Computed values

| Compound | Space group | System | Functional | Computed band gap [eV] | experiment |
|---|---|---|---|---|---|
| MoVSn2Se8 | Pm | +0.8% biaxial strain in the (001) plane | LDA | 0.00 | - |
| Mg3H4O5 | P-3m1 | - | PBEsol+D3 | 4.16 | - |
| NiFeO2 | P3m1 | under biaxial strain of -3.6% in the (0001) plane, other dimensions fixed | PBE | 0.00 | - |
| ordered PbS0.5Se0.5 | Amm2 | - | PBE0@PBE | 1.79 | PbS0.5Se0.5 (alloy, Fm-3m): band gap = 0.33 eV (300 K) |
| K2HgSnCl6 | P4/mmm | - | PBE+SOC | 0.00 | - |
| half-Heusler MnIrSb | F-43m | +1.5% (111) biaxial strain | WC | 0.00 | - |
| RuFeS4 | P2/m | +0.5% biaxial strain in the (010) plane | r2SCAN | 0.94 | - |
| ZnCdSi2S6 | R3 | shear strain of +2.25% between the [11-20] and [1-100] directions | HSE06@PBE | 2.35 | - |
| CdKSb | P4/nmm | - | vdW-DF-cx | 0.00 | - |
| MgB2HfO6 | R-3 | - | r2SCAN | 5.60 | - |
| Ti2CaBaO6 | P4/mmm | under biaxial strain of +1.5% in the (001) plane, other dimensions fixed | PBEsol | 1.77 | - |
| hexagonal tungsten monocarbide | P-6m2 | +3% (0001) biaxial strain | PBE | 0.00 | unstrained WC (P-6m2): band gap = 0 eV (a metal, no gap) |
| Ga7Mo | Fm-3m | - | WC | 0.00 | - |
| Ga2Ca | P6_3/mmc | +2% (0001) biaxial strain | optB88-vdW | 0.00 | - |
| Zn2Mg2S3Se | P3m1 | +0.8% (0001) biaxial strain | HSE06 | 3.07 | - |
| Si8C7Ge | Pm | +0.5% biaxial strain in the (001) plane | PBE+D3(BJ) | 0.00 | - |